Simulation summary

LiTaIrGa (F-43m)
functional: r2SCAN+rVV10
bulk modulus: 198 GPa

Mo7CuCd2 (C2/m)
functional: r²SCAN
formation energy: 0.08 eV per atom

AlSbO4 (P-421m), H in an interstitial position
functional: the study of a defect in DD-RSH-CAM (with r2SCAN+rVV10's lattice and size correction)
formation energy of interstitial H⁺ at the valence-band top, from H2 gas, by DD-RSH-CAM: -3.26 eV

Cu3SeI2 (Imm2)
functional: r²SCAN
shear modulus: 16 GPa
Young's modulus: 44 GPa

Si4ON4H2 (Cmc21)
functional: r2SCAN+D4
magnetic moment: 0.00 μB per atom

KNaZn2P2 (P-3m1)
functional: r2SCAN+rVV10
magnetic moment: 0.00 μB per atom

SrZnO2 (P4/mmm)
functional: r²SCAN
shear modulus: 60 GPa
Young's modulus: 153 GPa

MgHg2Se2S (Cmc21)
functional: a search for surface states (r2SCAN+rVV10)
calculated reach of empty surface states into the gap: 0.00 eV
calculated reach of filled surface states into the gap: 0.00 eV
calculated part of the gap that surface states fill: 0.00 eV

NaSiBO4 (P1)
functional: r²SCAN
magnetic moment: 0.00 μB per atom

LiAlS2 (I-42d)
functional: r²SCAN
density: 2.06 g/cm³
energy above competing phases: -87 meV/atom
cohesive energy: 4.24 eV/atom

Cs4Li3MgSbTe3(001) surface (P4/nmm)
functional: r2SCAN+rVV10
semilocal electron affinity: 0.54 eV
semilocal ionisation energy: 1.75 eV

GdSiBO5 (P21/c)
functional: HSE
calculated band gap: 7.10 eV

Ni5As5Te3 (C2/m), (001) surface, no spin
functional: r²SCAN
surface energy: 0.04 J/m²

alpha-cristobalite SiO2 (P41212)
functional: r²SCAN
volume: 14.2 Å³ per atom
experiment: volume 14.27 Å³/atom (296 K, diffraction)

Ti4Al2ON (P-3m1)
functional: r²SCAN
formation energy: -1.44 eV per atom

Gd7Cu16AuO32 (P1)
functional: r2SCAN+U
shear modulus: 62 GPa
Young's modulus: 165 GPa

AlV3O9 (C2/c), substitutional Si impurity at the vanadium site
functional: r2SCAN, against HSE06's band edges
defect's classical barrier to capture: 0.56 eV
peak energy of the acceptor's emission: 1.32 eV

Li6Nb2O7 (P-1)
functional: r²SCAN
density: 3.83 g/cm³
energy above competing phases: 66 meV/atom
cohesive energy: 5.25 eV/atom

Y4O5Te(01-13) surface (P-3m1)
functional: r²SCAN
surface energy: 0.82 J/m²

Ca2Hf3Ge4 (Pnma)
functional: r²SCAN
formation energy: -0.70 eV per atom

Y2ZrN3 (P-3m1)
functional: r²SCAN
volume: 13.6 Å³ per atom

CaInP12ON21 (P21/m)
functional: r2SCAN+rVV10
bulk modulus: 173 GPa

NbO(PO4) (P4/nmm)
functional: HSE
formation energy: -2.58 eV per atom

CeN (Fm-3m), no spin
functional: r²SCAN
formation energy: -1.68 eV per atom
experiment: CeN (rock salt, Fm-3m): formation enthalpy -326 kJ/mol

Li3Ag2AuGa6O12 (P-31m)
functional: r²SCAN
magnetic moment: 0.00 μB per atom

CsTlBr4 (P21/c)
functional: G0W0 with spin-orbit coupling
calculated band gap: 3.77 eV

Cs5HI4 (P4/m), (121) surface, against: Si
functional: r2SCAN+rVV10
remark: about 0.6 eV less on a face of like energy; the crystal distorts in a learned potential
semilocal ionisation energy: 4.16 eV
semilocal electron affinity: 0.68 eV

LuYSc2O6 (R-3)
functional: r²SCAN
shear modulus: 77 GPa
Young's modulus: 200 GPa

Ti6Sn4W3MoO32(010) surface (P1)
functional: band alignment in G0W0 (on r2SCAN's bands)
remark: a learned potential puts a cut that couldn't be used 0.32 J/m² lower
ionisation energy by G0W0: 8.70 eV
electron affinity by G0W0 at the most stable face: 5.00 eV

NH4AgAl2(NH3)F8 (P1)
functional: r²SCAN
shear modulus: 24 GPa
Young's modulus: 61 GPa

CuV2O5 (P-1)
functional: r2SCAN+U
formation energy: -2.05 eV per atom

Hf2SiN4 (Fd-3m)
functional: GGA-PBEsol
bulk modulus: 246 GPa